Within r2SCAN+D3(BJ), ruthenium(VIII) oxide (space group C2/c, No. 15) is found to have a volume per atom of 14.6 Å^3/atom.
Within r²SCAN, KAg3CdC6N6 (space group P312, No. 149) ((0001) in-plane biaxial strain of +1.5%, no out-of-plane cell relaxation) is found to have an electron effective mass m* of 0.60 m₀.
InPd6Te (space group P4/mmm, No. 123) (-1% uniaxial strain parallel to [110]) was studied in HSE, where its volume per atom equals 16.2 Å^3/atom.
Within r2SCAN+D3(BJ), Ge4H6Cl10Si4 (space group P-1) is found to have a heat of formation of -0.70 eV atom⁻¹.
Within HSE, MnPd2Ga (space group Fm-3m, No. 225) is found to have a density of states N(E) averaged over approximately E_F ± 0.2 eV of 0.327 states/eV per atom, a spin polarisation in the vicinity of the Fermi level of -13.20 % and a highest spin moment of any atom of 4.322 μ_B.
Within r²SCAN, InCrO2 (space group C2/m) is found to have a heat of formation of -1.88 eV atom⁻¹.
Within GGA-PBEsol, LuWO4 (space group Cmmm, No. 65) is found to have a heat of formation of -2.65 eV atom⁻¹.
Within SevenNet-0 (machine-learned potential), Rb2SrZn2S4 (space group C2/m, No. 12) is found to have a modulus of rigidity (Hill average) of 11.78 GPa, a Young's modulus (Voigt–Reuss–Hill average) of 30.07 GPa, a ν_VRH of 0.277, an isotropic aggregate V_P of 3.308 km s⁻¹, an aggregate shear-wave velocity V_S of 1.838 km s⁻¹ and a Debye temperature from elastic wave velocities of 202.2 K.
Within r²SCAN, Sc5Au3 (space group P4/mmm) is found to have a density of states N(E) averaged over approximately E_F ± 0.2 eV of 1.267 states/eV per atom, a modulus of rigidity (Hill average) of 35.01 GPa, a Young's modulus (Voigt–Reuss–Hill average) of 92.30 GPa, an elastic stiffness constant C11 of 129.4 GPa, an elastic stiffness constant C12 of 61.07 GPa and an elastic stiffness constant C13 of 71.86 GPa.
Within r²SCAN, Gd3In3Si (space group Imm2, No. 44) (remark: doubtful: the average over energy may be far from the value at the Fermi level itself, and can even change the other way) is found to have a density of states N(E) averaged over approximately E_F ± 0.2 eV of 0.473 states/eV per atom.
Nb5Ge3 (space group I4/mcm, No. 140) (pressurized to 10 GPa) was studied in HSEsol, where its volume per atom equals 15.6 Å^3/atom.
Within HSE, YTeS (space group Cm, No. 8) (constrained to the YSeS lattice) is found to have a calculated min. direct gap of 2.097 eV.
Within r²SCAN, BaCoZnAl (space group R3m, No. 160) is found to have a heat of formation of -0.09 eV atom⁻¹.
NbZrInC (space group P-3m1, No. 164) was studied in r²SCAN, where its bulk modulus equals 146 GPa.
Within optB88-vdW, kesterite CZGS is found to have a volume per atom of 19.4 Å^3/atom.
PdSn3 (space group Pmmn) (-0.5% biaxial strain in the (001) plane) was studied in r²SCAN, where its volume per atom equals 23.3 Å^3/atom. As measured, unstrained PdSn3 (Cmce) has a volume of 22.45 Å³/atom (diffraction).
CrPt6Mn (space group P4/mmm, No. 123) was studied in GGA-PBEsol, where its heat of formation equals -0.28 eV atom⁻¹.
Within HSE12s, Ga4SnSb2Se (space group I-42m) is found to have a calculated band gap of 0.67 eV.
Within DFT-LDA, NbAg2 (space group Immm, No. 71) is found to have a lowest optical-branch frequency at the BZ center (negative for an imaginary mode) of 96.88 cm-1.
NiZnAs (space group F-43m, No. 216) was studied in MS1, where its density of states N(E) averaged over approximately E_F ± 0.2 eV equals 0.384 states/eV per atom and its average band velocity magnitude at E_F equals 7.473 10⁵ m/s.
Within AM05, Cu2InGaO4 (space group P-6m2) is found to have an electron effective mass m* of 0.46 m₀.
NiFe3O6 (space group Cmmm, No. 65) (-4.5% uniaxial strain parallel to [001]) was studied in PET-OMat-S (machine-learned potential), where its volume per atom equals 10.6 Å^3/atom.
Within HSE06+D3(BJ), C2H6N10S2 (space group P-1, No. 2) is found to have a volume per atom of 10.6 Å^3/atom.
Within r²SCAN, delafossite YCuO2 (space group R-3m, No. 166) is found to have a bulk modulus of 128 GPa.